Simulation summary

1. SrAg2 (space group Imma): r2SCAN meta-GGA (remark: without LO-TO splitting) highest phonon wavenumber at q = 0 (without LO–TO splitting) 135 cm^-1
2. tetragonal GdVO4 (space group P4/nbm): r2SCAN meta-GGA (remark: without LO-TO splitting) highest phonon wavenumber at q = 0 (without LO–TO splitting) 818 cm^-1; vs expt.: GdVO4 (I41/a): highest zone-centre phonon = 830 cm⁻¹ (Raman)
3. orthorhombic BiIn2RuO8 (space group Cmmm): r2SCAN meta-GGA (remark: without LO-TO splitting) highest phonon wavenumber at q = 0 (without LO–TO splitting) 738 cm^-1
4. SrMg3SnN4 (space group Cm): r2SCAN meta-GGA (remark: without LO-TO splitting) highest phonon wavenumber at q = 0 (without LO–TO splitting) 714 cm^-1